First-principles data

Formula & Space group & System & Method & Remark & Calculated bandgap [eV] & experimental value \\
\hline
Mo5PtAl2 & P-4m2 & on the lattice of Mo5CuAl2 & r2SCAN-L & - & 0.00 & - \\
Cu2P2Zr & P-3m1, No. 164 & fixed Cu2ZrAs2 cell & HSE12 & - & 0.00 & - \\
Mo2SSe7W2 & Cm, No. 8 & - & r2SCAN+D3(BJ) & - & 0.93 & - \\
CuF6Ge & P-1, No. 2 & biaxially strained by -1.5% in the (001) plane & WC & doubtful: the gap is so narrow that the bands may be crossed or inverted & 0.14 & - \\
TiGe3C4 & R3m & on the lattice of TiSi3C4 & HSEsol & - & 1.53 & - \\
CuIO6Sr & P312, No. 149 & uniaxially strained by +0.75% along [1-100] & HSE06 & doubtful: two programs disagree under PBEsol & 2.68 & - \\
B2PSb & P-4m2, No. 115 & - & r2SCAN+D4 & - & 0.69 & - \\
W2V2CN3 & Cmmm & on the lattice of Ti2V2CN3 & HISS & - & 0.00 & - \\
Ag2Al3Co & P4/mmm, No. 123 & - & LDA & - & 0.00 & - \\
Ta2V & I4/mmm & on the lattice of Ta2Nb & PBEsol & - & 0.00 & - \\
GaLi5O4 & P2/m, No. 10 & - & PBEsol & - & 3.83 & - \\
AgNi2S4V & P-42m, No. 111 & uniaxially strained by +1.2% along [110] & LDA & - & 0.00 & - \\
BaHfN2 & P4/nmm, No. 129 & - & MS0 & - & 1.58 & band gap = 2.17 eV (polycrystal, optical absorption edge) \\
AsCaMgPSr & Cmc21, No. 36 & at a pressure of 1 GPa & EV93 & - & 1.38 & - \\
Cd2Ir3Zr2 & R-3m, No. 166 & +2.4% uniaxial deformation along [1-100], cell otherwise fixed & PBEsol & - & 0.00 & - \\
LiCuIn2TeSe3 & Cm & - & GW (G0W0@HSE06) & - & 1.26 & - \\